First-principles data

## C16H6S6 (C2/c), at 1.5 GPa
rVV10 results
volume: 11.7 Å³ per atom
experiment: C16H6S6 (C2/c) at ambient pressure: volume 12.73 Å³/atom (160 K, diffraction)